With optB88-vdW, we obtain for PtPd<sub>3</sub>Ni<sub>2</sub>Si<sub>3</sub> [Amm2] (-1% uniaxial strain along [001]) a calculated band-gap energy of 0.0 eV.
With B3LYP, we obtain for ZrTiSi2O8 [Pm] a calculated band-gap energy of 6.3 eV.
Calculations on Hg<sub>5</sub>S<sub>4</sub>Se [Imm2] (on the lattice of Cd5S4Se) with TPSS yield a calculated band-gap energy of 0.0 eV.
Calculations on CSi2N4 [P21/m] with HSE06@PBE yield a calculated band-gap energy of 3.6 eV.
With r²SCAN, we obtain for HfMoC<sub>2</sub> [R-3m] a calculated band-gap energy of 0.0 eV.
With HSE06@PBE, we obtain for alpha-Si<sub>3</sub>N<sub>4</sub> (+1% biaxial strain in the (0001) plane) a calculated band-gap energy of 5.9 eV. In the lab, unstrained Si3N4 (P31c) shows an optical gap of 5.6 eV (powder, diffuse reflectance edge).
Calculations on TaV<sub>2</sub>WSi<sub>4</sub> [Pmmm] (at 4 GPa) with rSCAN yield a calculated band-gap energy of 0.0 eV.
Calculations on cubic CsPbBr3 [Pm-3m] (+3% biaxial strain in the (111) plane, other dimensions held) with LDA yield a calculated band-gap energy of 1.6 eV.
With LDA, we obtain for CdZnSn<sub>2</sub>O<sub>6</sub> [R3] a calculated band-gap energy of 1.2 eV.
With HSE06@PBE, we obtain for CsRbSr<sub>2</sub>Cl<sub>6</sub> [Amm2] (-0.5% biaxial strain in the (001) plane) a calculated band-gap energy of 6.6 eV.
Calculations on AlTaO<sub>4</sub> [Cmc2<sub>1</sub>] with PBE+U yield a calculated band-gap energy of 3.2 eV.
Calculations on HfGeN<sub>2</sub> [P4/mmm] with AM05 yield a calculated band-gap energy of 0.0 eV.
With r²SCAN, we obtain for YSc<sub>2</sub>InN<sub>4</sub> [I-4m2] (-3% uniaxial strain along [001]) a calculated band-gap energy of 1.0 eV.
Calculations on Pb<sub>2</sub>ZrTiO<sub>6</sub> [P4mm] (P4mm order with 67% unlike pairs) with GGA-PBE yield a calculated band-gap energy of 2.5 eV.
Calculations on CuSn<sub>2</sub>GeO<sub>4</sub> [Cm] with r²SCAN yield a calculated band-gap energy of 0.0 eV.
With GGA-PBEsol, we obtain for Sc<sub>3</sub>Ga<sub>2</sub>N<sub>5</sub> [C2/m] a calculated band-gap energy of 1.1 eV.
With GW (G0W0@PBE), we obtain for marcasite-type FeSe<sub>2</sub> a calculated band-gap energy of 0.6 eV. When it is measured, the band gap is 1.0 eV (orthorhombic).
With rev-vdW-DF2, we obtain for Sn<sub>2</sub>SiS<sub>4</sub> [P2<sub>1</sub>/c] (+1.5% uniaxial strain along [010]) a calculated band-gap energy of 1.8 eV. When unstrained Sn2SiS4 (monoclinic, P21/c) is measured, the band gap is 2.0 eV.
With GGA-PBEsol, we obtain for γ-TiH [P4<sub>2</sub>/mmc] a calculated band-gap energy of 0.0 eV.
Calculations on ZrPtS<sub>4</sub> [P2/m] (-1% biaxial strain in the (100) plane) with GW (G0W0@PBE) yield a calculated band-gap energy of 1.2 eV.
With LDA (VWN), we obtain for cubic perovskite YAlO<sub>3</sub> (at 7.5 GPa) a calculated band-gap energy of 2.8 eV.
Calculations on Sn<sub>2</sub>GeSiO<sub>8</sub> [P2/m] (-2% biaxial strain in the (001) plane) with HSE06 yield a calculated band-gap energy of 3.6 eV.
With HSE06, we obtain for a freestanding sheet of Bi<sub>2</sub>Sb<sub>4</sub>Se<sub>3</sub>Te<sub>6</sub> (+4% biaxial strain in its plane) a calculated band-gap energy of 0.7 eV.
Calculations on Sc<sub>2</sub>AlN<sub>3</sub> [C2/m] with GGA-PBE yield a calculated band-gap energy of 0.4 eV.